Simulation summary

- CdCl2 in R-3m, 2D sheet, 1 layer: PBEsol+D3(BJ) hole mass (harmonic mean over directions) 1.045 m_e
- MnP-type FeAs, (001) slab, 11.8 Å film: GGA-PBEsol (remark: not the ground state) mean distance to the nearest neighbour 2.313 Å, distance between the film's outermost nuclei 11.15 Å, shortest distance between two atoms 2.261 Å
- TiS in P63/mmc, Mg substituting for Ti (Mg_Ti), 1 in 18: r²SCAN+SOC density of states within about 0.4 eV of the Fermi level 0.644 states/eV per atom
- VTaZnO6 in Cm: HSE (remark: doubtful: it includes the strain energy of another functional's geometry) energy of mixing from ZnV2O6 and ZnTa2O6 in the C2/m structure 10.37 meV/atom
- WNbC2 in Imm2: PET-OMat-S (machine-learned potential) volume 11.1 Å³/atom
- bcc In: OFR2 volume 26.0 Å³/atom [observed: In (I4/mmm): volume 26.14 Å³/atom (diffraction)]
- Pt2SrSi in P6222, (11-20) slab, 7.2 Å film: r²SCAN density of states within about 0.2 eV of the Fermi level 0.484 states/eV per atom
- ordered Hf0.8Zr0.2S1.2Se0.8 in P3m1, Te substituting for Se (Te_Se) (site 2 of 4), 1 in 12: HSE06+D3(BJ) calculated widest gap near the Fermi level 0.836 eV, calculated gap between filled and empty levels 0.836 eV